DFT results

Within DFT (PBE), BaMnPBi (I4/mmm) (under uniaxial strain of -1.5% in the [001] direction) (remark: not the ground state) is found to have a volume per atom of 27.6 A^3/atom.
Hf5TaN6 (Amm2) (+1.6% (001) biaxial strain) was studied in SevenNet-0 (machine-learned potential), where its volume per atom equals 11.7 A^3/atom.
ZnCd2F2Br4 (P4/mmm) was studied in PET-MAD-S 1.6 (machine-learned potential), where its compression modulus equals 34 GPa.
Within DFT-LDA, HfSSe (P3m1) is found to have a lowest optical-branch frequency at the BZ center (negative for an imaginary mode) of 109.6 cm^-1.
α-LiAlO2 (+2% (0001) biaxial strain) was studied in PBE+D3(BJ) (remark: without LO-TO splitting), where its top zone-centre optical mode equals 694 cm^-1.
MgCu2Se2 (P-4m2) (under uniaxial strain of +0.5% in the [100] direction) was studied in rSCAN, where its volume per atom equals 19.6 A^3/atom.
Within MACE-MPA-0 (machine-learned potential), Pb2MgIrO6 (Fm-3m) is found to have a volume per atom of 12.8 A^3/atom.
In3GaSe4 (P3m1) was studied in PBE+D3(BJ), where its conduction-band effective mass equals 0.07 m₀.
Al2PAs (P-4m2) (+2% uniaxial strain along [110], other dimensions held) was studied in HSE06@PBE, where its theoretical minimum direct energy gap equals 2.099 eV.
Within rev-vdW-DF2, FeZnTe2 (P-4m2) is found to have a lattice parameter along the a axis of 4.041 Å, a length of lattice vector c of 6.089 Å, a density of 6.287 g/cm3, an average nearest-neighbor distance ⟨dNN⟩ of 2.660 Å, a shortest center-to-vertex distance in the Te coordination polyhedron of 2.660 Å and a distance from tellurium to the furthest atom in its first coordination sphere of 2.660 Å.
SrNi2Ag3 (P6/mmm) was studied in MACE-MPA-0 (machine-learned potential), where its Hill shear modulus equals 29.93 GPa, its Hill-averaged Young's modulus equals 78.11 GPa, its C11 equals 95.46 GPa, its C12 equals 46.73 GPa, its C13 equals 49.12 GPa and its C33 equals 124.6 GPa.
NaLiI6O16 (P-4) was studied in HSE06@PBE, where its theoretical bandgap equals 4.32 eV.
Within PET-MAD-S 1.6 (machine-learned potential), Rb2S3 (Cmc21) is found to have a lowest optical-branch frequency at the BZ center (negative for an imaginary mode) of 45.08 cm^-1.
Within PBE+D3(BJ), AlB3N4 (P-6m2) is found to have a theoretical bandgap of 3.30 eV.
Na2Mg3Te4 (P-43m) was studied in PET-OMAD-S (machine-learned potential), where its volume per atom equals 33.4 A^3/atom.
Within vdW-DF2, TiSi3C4 (P3m1) (remark: doubtful: it includes the strain energy of another functional's geometry) is found to have a formation enthalpy of -0.22 eV atom⁻¹.
Sn2GeGa5 (P3m1) was studied in BLYP, where its theoretical bandgap equals 0.00 eV.
Within DFT (PBEsol), ZnIn2O4 (Pnma) is found to have a volume per atom of 12.9 A^3/atom.
CsCl-type RhIn (Pm-3m) was studied in RPBE, where its volume per atom equals 17.5 A^3/atom. In experiments on it, the volume is 16.32 Å³/atom (diffraction).
Within HSE06@PBE, an ultrathin sheet of Ga4Te2SeS (remark: doubtful) is found to have an E_vac − E_VBM of 5.95 eV.
Hf3Co4Ni2Si6 (C2/m) was studied in DFT (PBE), where its mean density of states in a window of roughly ±0.4 eV centred on EF equals 0.609 states/eV per atom.
Ga3AlSb4 (Amm2) (under uniaxial strain of +2% in the [010] direction) was studied in DFT (PBE), where its strain energy equals 2.726 meV atom⁻¹ and its uniaxial stress σ (positive in tension) equals 1.405 GPa.
cubic TlI was studied in WC, where its theoretical bandgap equals 1.25 eV. Experiment gives TlI (Cmcm) a band gap of 2.8 eV.
Within GW (G0W0@PBE), ScGaO3 (R32) is found to have a theoretical minimum direct energy gap of 5.372 eV.